Simulation summary

Ta₂WGe₂ [P4/mbm, #127] / HSEsol / density of electronic states g(E) within roughly 0.2 eV on either side of the Fermi level 0.394 states/eV per atom
LiBiO2 [P4/nmm] / rev-vdW-DF2 / reflectance at 589 nm 21.88 % / n(589 nm) 2.689 / imaginary part of the refractive index at 589 nm 0.399 / n(193 nm) 1.871 / imaginary part of the refractive index at 193 nm 1.457
Bi₇SbSe₁₂ [Pm, #6] / HSE12 / computed bandgap energy 1.70 eV
CaYCo [Cmcm, #63], spins antiparallel between neighbouring (100) planes / r2SCAN meta-GGA / V/N 28.3 A^3/atom
Ta₃ReS₆Se₂ [Imm2, #44] / rVV10 / V/N 20.2 A^3/atom
HfZrNi4 [F-43m] / HSE06 hybrid DFT / density of electronic states g(E) within roughly 0.2 eV on either side of the Fermi level 0.450 states/eV per atom
HfVSb [I4/mmm, #139], under biaxial strain of +1% in the (110) plane / HSE06 hybrid DFT / computed bandgap energy 0.00 eV
Ba3GeTe4 [P4/mmm] / WC / computed bandgap energy 0.88 eV
NbSnPtTe₆ [R3, #146] / optB88-vdW / V/N 31.1 A^3/atom
C₁₄H₁₄N₄O₆ [P1̄, #2], pressure: 4.5 GPa / r²SCAN+D3(BJ) / unit-cell parameter a 3.319 Å / unit cell dimension b 7.205 Å / unit-cell parameter c 12.12 Å / density 1.948 g cm⁻³ / average nearest-neighbor distance 1.130 Å / shortest H–neighbor distance in the first coordination shell 1.017 Å [experiment: C14H14N4O6 (P-1): a = 3.671, b = 7.603, c = 12.478 Å (single crystal, 100 K, single-crystal X-ray diffraction, on the paper's own axes)]
ZrSnPtSe₆ [R3, #146], pressure: 1 GPa / rev-vdW-DF2 / V/N 24.0 A^3/atom
84R-carborundum / r²SCAN50 / computed bandgap energy 5.44 eV [experiment: SiC (3C): band gap = 2.3 eV (indirect; same value listed for 0 K and room temperature)]
NbNi₃ [P6₃/mmc, #194] / DFT (PBEsol) / V/N 11.9 A^3/atom [experiment: NbNi3 (Pmmn): volume = 12.32 Å³/atom (diffraction)]
V₅Ru₄Ir [P4/mmm, #123] / DFT (PBEsol) / V/N 13.3 A^3/atom
InAl₃SbAs₃ [P3m1, #156] / MS-B86bl / V/N 26.3 A^3/atom
CdSiN2 [I-42d] / HLE17 / computed bandgap energy 2.26 eV
BeHgMgS₃ [Imm2, #44] / DFT (PBEsol) / m_h* (harmonic average over directions) 0.456 m_0 / median optical transition energy 5.964 eV
carbon diselenide [Pna2₁, #33] / HSE06 hybrid DFT (remark: doubtful: it includes the strain energy of another functional's geometry) / formation enthalpy 0.72 eV per atom
CoNi₄Ru₂Al₄ [P3m1, #156] / PET-OMat-S (machine-learned potential) (remark: without LO-TO splitting) / highest-frequency Γ mode without LO–TO splitting 347 cm^-1
VZnGa₂ [I4̄m2, #119] / PET-MAD-S 1.6 (machine-learned potential) / bulk modulus K 120 GPa
C₁₀H₁₀Br₂CdN₆O₂ [P1̄, #2] / rVV10 / formation enthalpy -0.32 eV per atom
CrNi₃S₄ [P4̄3m, #215] / PET-OMat-S (machine-learned potential) / longitudinal wave speed c_L in a polycrystal 4.798 km s⁻¹ / transverse sound velocity v_t of the polycrystalline aggregate 2.521 km s⁻¹ / Debye temperature from elastic constants 323.4 K
alpha-NbPd₃ / DFT-LDA / V/N 14.6 A^3/atom [experiment: volume = 15.01 Å³/atom (diffraction)]
Lu2ScO2 [I4/mmm] / DFT (PBEsol) / lowest ω_opt(Γ) (< 0 if imaginary) 77.41 cm^-1